Within r2SCAN+rVV10, Al2Cu3Hf2Rh in P3m1, no. 156 is found to have an average DOS within approximately ±0.2 eV of the Fermi level of 0.456 states/eV per atom. Within MS-B86bl, NbW3 in Cmcm, no. 63 (lattice parameters set to Ta3Nb values) (remark: doubtful) is found to have an average DOS within approximately ±0.2 eV of the Fermi level of 0.369 states/eV per atom. Pd3Sn in Fm-3m was studied in HSEsol, where its average DOS within approximately ±0.2 eV of the Fermi level equals 0.311 states/eV per atom and its avg. Fermi velocity vF equals 11.23 10⁵ m/s. Within GGA-PBEsol, B4Cr2Ti in Immm, no. 71 (remark: doubtful: the average over energy may be far from the value at the Fermi level itself, and can even change the other way) is found to have an average DOS within approximately ±0.2 eV of the Fermi level of 0.569 states/eV per atom. Within GGA-PBEsol, Lu3Ru2Zn4 in C2/m, no. 12 is found to have an average DOS within approximately ±0.2 eV of the Fermi level of 0.487 states/eV per atom, a polycrystalline shear modulus in the Voigt-Reuss-Hill approximation of 36.51 GPa, a VRH Young's modulus of 97.50 GPa, a Poisson's ratio (Hill) of 0.335, a longitudinal wave velocity of the polycrystalline aggregate of 3.766 km/s and an isotropic aggregate VS of 1.875 km/s. Within GGA-PBEsol, GeRh2SiSr2 in P4mm, no. 99 (-3% (001) biaxial strain) is found to have an average DOS within approximately ±0.2 eV of the Fermi level of 0.509 states/eV per atom and an avg. in-plane stress (+ = tension) of -4.261 GPa. Within r2SCAN+rVV10, PdTaTe4 in Cm, no. 8 (-1% (100) biaxial strain) is found to have an average DOS within approximately ±0.2 eV of the Fermi level of 0.550 states/eV per atom, a strain energy per atom of 1.669 meV/atom and an avg. in-plane stress (+ = tension) of -1.002 GPa. Within r2SCAN+SOC, CoHfMnSn in F-43m, no. 216 (lattice parameters set to TiMnCoSn values) (remark: doubtful: the run may have ended in a false, metastable or unconverged electronic or spin state) is found to have an average DOS within approximately ±0.2 eV of the Fermi level of 1.405 states/eV per atom, a highest spin moment of any atom of 2.744 μB and a magnitude of the largest atomic orbital magnetic moment of 0.078 μB. Within r²SCAN, Co2PdRu in P21/m, no. 11 is found to have an average DOS within approximately ±0.2 eV of the Fermi level of 1.030 states/eV per atom, an electron spin polarization in an energy window around EF of -19.00 % and a highest spin moment of any atom of 2.089 μB. AlCo5IrMo in Amm2, no. 38 (under biaxial strain of -1.5% in the (100) plane, other dimensions fixed) was studied in rSCAN (remark: doubtful: the average over energy may be far from the value at the Fermi level itself, and can even change the other way), where its average DOS within approximately ±0.2 eV of the Fermi level equals 1.075 states/eV per atom. Within OFR2, YCo2NiGa4 in R-3m (-1.5% uniaxial strain along [0001]) is found to have an average DOS within approximately ±0.2 eV of the Fermi level of 0.562 states/eV per atom. Within GGA-PBEsol, CHf6N2 in P-31m, no. 162 (-1.5% (10-10) biaxial strain) is found to have an average DOS within approximately ±0.2 eV of the Fermi level of 0.854 states/eV per atom, a strain energy per atom of 8.691 meV/atom and an avg. in-plane stress (+ = tension) of -6.223 GPa. Within TASK, Fe2Pd3Ni3 in Pm (-0.75% biaxial strain in the (001) plane) is found to have an average DOS within approximately ±0.2 eV of the Fermi level of 0.867 states/eV per atom, an electron spin polarization in an energy window around EF of -71.42 % and a highest spin moment of any atom of 3.128 μB. Within rev-vdW-DF2, Pt2S2Se4Zr in P3m1, no. 156 is found to have an average DOS within approximately ±0.2 eV of the Fermi level of 0.150 states/eV per atom. Al3Ti2W in Amm2, no. 38 was studied in SCAN+rVV10, where its average DOS within approximately ±0.2 eV of the Fermi level equals 0.638 states/eV per atom. Within HSE12s, AsSe2 in R-3m, no. 166 (lattice parameters set to SbSe2 values) is found to have an average DOS within approximately ±0.2 eV of the Fermi level of 0.655 states/eV per atom. Hf4Ru3Co in Pmmm (-0.5% biaxial strain in the (001) plane) was studied in GGA-PBEsol, where its average DOS within approximately ±0.2 eV of the Fermi level equals 0.530 states/eV per atom, its electron spin polarization in an energy window around EF equals 23.64 %, its highest spin moment of any atom equals 0.594 μB, its strain energy per atom equals 0.888 meV/atom and its avg. in-plane stress (+ = tension) equals -1.711 GPa. Within AM05, ordered CoS0.5Se0.5 in I-42d, no. 122 is found to have an average DOS within approximately ±0.2 eV of the Fermi level of 0.953 states/eV per atom. Within r²SCAN, FeNi3S4 in P-43m, no. 215 (+1% (001) biaxial strain) is found to have an average DOS within approximately ±0.2 eV of the Fermi level of 0.506 states/eV per atom, an electron spin polarization in an energy window around EF of 52.66 % and a highest spin moment of any atom of 1.968 μB. Within GGA-PBEsol, CuHf4Mn in P4/mmm, no. 123 (uniaxial ε_[100] = +1%, ε⊥ = 0) (remark: doubtful) is found to have an average DOS within approximately ±0.2 eV of the Fermi level of 1.288 states/eV per atom, a highest spin moment of any atom of 0.387 μB and a strain energy per atom of 1.185 meV/atom. Within HSE, Ag6CaLa2 in P6/mmm, no. 191 (uniaxial ε_[11-20] = -2.4%, ε⊥ = 0) is found to have an average DOS within approximately ±0.2 eV of the Fermi level of 0.596 states/eV per atom, a strain energy per atom of 3.657 meV/atom and a tension-positive uniaxial stress of -2.119 GPa. Within mBEEF, Au2Ga2Sr in Fddd, no. 70 (lattice parameters set to SrRh2Ga2 values) is found to have an average DOS within approximately ±0.2 eV of the Fermi level of 0.426 states/eV per atom. Within r²SCAN, Co3Mo2 in R-3m, no. 166 (lattice parameters set to Fe2Co3 values) is found to have an average DOS within approximately ±0.2 eV of the Fermi level of 0.836 states/eV per atom, an electron spin polarization in an energy window around EF of -11.09 % and a highest spin moment of any atom of 1.657 μB. As measured, unstrained Fe2La2O3S2 (anti-Sr2MnO2Mn2Sb2 type, tetragonal, I4/mmm) has an ordered moment of 3.3 μB (for Fe, 1.8 K, neutron powder diffraction). Within GGA-PBEsol, Fe2La2O3S2 in I4/mmm, no. 139 (+1.2% [110] uniaxial strain) is found to have an average DOS within approximately ±0.2 eV of the Fermi level of 0.491 states/eV per atom, an electron spin polarization in an energy window around EF of -40.82 %, a highest spin moment of any atom of 3.071 μB, a strain energy per atom of 1.002 meV/atom and a tension-positive uniaxial stress of 1.913 GPa. BaHgSb2 in P4/nmm, no. 129 was studied in LDA (remark: doubtful), where its average DOS within approximately ±0.2 eV of the Fermi level equals 0.240 states/eV per atom. InSbSeTe2 in C2, no. 5 (lattice parameters set to BiSbSeTe2 values) was studied in GGA-PBEsol (remark: doubtful: the average over energy may be far from the value at the Fermi level itself, and can even change the other way), where its average DOS within approximately ±0.2 eV of the Fermi level equals 0.247 states/eV per atom. Au2CCa4NRh2 in I4/mmm, no. 139 (lattice parameters set to Sr4Rh2Au2CN values) was studied in GGA-PBEsol, where its average DOS within approximately ±0.2 eV of the Fermi level equals 0.307 states/eV per atom, its polycrystalline shear modulus in the Voigt-Reuss-Hill approximation equals 29.19 GPa, its VRH Young's modulus equals 72.56 GPa, its second-order elastic constant C11 equals 65.48 GPa, its second-order elastic constant C12 equals 13.96 GPa and its second-order elastic constant C13 equals 16.79 GPa. Au4Ba2InSi3 in P-4m2, no. 115 was studied in r²SCAN, where its average DOS within approximately ±0.2 eV of the Fermi level equals 0.434 states/eV per atom. Within LAK, TaW6 in C2/m is found to have an average DOS within approximately ±0.2 eV of the Fermi level of 0.310 states/eV per atom. C4Fe3Mn in Pmm2, no. 25 was studied in r²SCAN, where its average DOS within approximately ±0.2 eV of the Fermi level equals 0.574 states/eV per atom. Within HSE, Co4PSi3Y2 in P4mm, no. 99 (in the ferromagnetic phase) is found to have an average DOS within approximately ±0.2 eV of the Fermi level of 0.239 states/eV per atom, an electron spin polarization in an energy window around EF of 21.46 % and a highest spin moment of any atom of 0.865 μB. In experiments on Fe0.25Ni0.75 (Pm-3m), the ordered moment is 3.1 μB (single crystal, for Fe, 300 K, atomically ordered, neutron scattering). In experiments on FeNi3 (Pm-3m), the magnetic anisotropy constant is -0.0025 MJ/m³ (K1, slowly cooled, atomically ordered). FeNi3 in I4/mmm was studied in GGA-PBEsol, where its average DOS within approximately ±0.2 eV of the Fermi level equals 1.000 states/eV per atom, its avg. Fermi velocity vF equals 2.386 10⁵ m/s, its electron spin polarization in an energy window around EF equals -66.36 %, its highest spin moment of any atom equals 2.744 μB, its magnetocrystalline anisotropy energy (MAE, easy axis positive) equals -0.063 meV/atom and its volumetric magnetocrystalline anisotropy Kmc (positive for easy axis, negative for easy plane) equals -0.952 MJ/m³.